Computed values

At the HSE03 level, RaCrS$_2$ [P4/nmm] (AFM, alternating (110) planes) shows a largest spin moment on one atom of 3.463 μB.
According to rev-vdW-DF2, TiVPtS$_6$ [Cm] (ε$_{biax}$ = -3% in the (010) plane) has a largest spin moment on one atom of 0.907 μB, an energy relative to the unstrained cell of 11.88 meV/atom and a mean in-plane stress, positive in tension of -3.507 GPa.
According to WC, NaLi$_2$CrF$_6$ [R$\bar{3}$] (constrained to the NaLi$_2$MoF$_6$ lattice) has a largest spin moment on one atom of 2.772 μB.
According to DFT-PBEsol, LiCrO$_2$ [C2/m] has a largest spin moment on one atom of 2.606 μB. In experiments on LiCrO2 (R-3m), the ordered moment is 2.68 μB (for Cr, neutron diffraction).
According to r2SCAN0, C$_{12}$H$_{36}$Cl$_{12}$O$_6$S$_6$Tc$_3$ [P$\bar{1}$] (under 3 GPa) has a largest spin moment on one atom of 2.551 μB.
According to WC, ZnMnAsO [P4/nmm] (↑↑ spin arrangement) has a largest spin moment on one atom of 3.653 μB.
At the DFT-HSE06 level, HfZrIr$_2$Co$_2$Pb$_2$ [P$\bar{4}$m2] (remark: doubtful: it relaxed to a cell whose proportions differ from the given one's by over 8%) shows a largest spin moment on one atom of 1.877 μB.
At the DFT-HSE06 level, CsGdCdSe$_3$ [Cmcm] shows a largest spin moment on one atom of 7.007 μB.
According to DFT-PBEsol, Cs$_2$MnF$_6$ [P$\bar{3}$m1] (ε$_{biax}$ = -1% in the (0001) plane) has a largest spin moment on one atom of 2.694 μB, a magnetocrystalline anisotropy (positive for an easy axis) of 0.008 meV/atom, a magnetocrystalline anisotropy per volume (positive for an easy axis) of 0.072 MJ/m³, an orbital moment of the most magnetic element of -0.024 μB, an energy relative to the unstrained cell of 0.914 meV/atom and a mean in-plane stress, positive in tension of -0.570 GPa.
According to PBEsol+SOC, ErLi$_2$Au$_3$ [P4/mmm] (remark: not the ground state) has a largest spin moment on one atom of 2.291 μB and a largest orbital moment on one atom, in size of 3.306 μB.
According to rMGGAC, CsFeO6I [P312] (at 5 GPa) has a largest spin moment on one atom of 1.778 μB and a median energy of the optical transitions of 6.213 eV.
At the DFT-HSE06 level, Ca$_2$CuF$_8$ [C2/m] (+3% equibiaxial strain in (010), other strain components zero) shows a largest spin moment on one atom of 0.575 μB.